Computed values

[PBEsol+DMFT] Pt7Ru (Fm-3m): long-time d-shell moment in the paramagnet (maximum over sites) = 0.510 μ_B, largest instantaneous d-shell magnetic moment = 1.726 μ_B, quasi-particle mass in units of the bare band mass = 1.085
[DFT-PBEsol] ordered CdS0.25Te0.75 (Cm): volume per atom = 31.5 Å³/atom
[rev-vdW-DF2] I2Mg (P6_3mc): volume per atom = 34.2 Å³/atom; vs observed: I2Mg (P-3m1): volume 34.18 Å³/atom (150 K, diffraction)
[rVV10] ordered GaTe0.25Se0.25S0.5 (Cm), ε_biax = +1% in the (100) plane (remark: without LO-TO splitting): highest phonon wavenumber at q = 0 (without LO–TO splitting) = 309 cm-1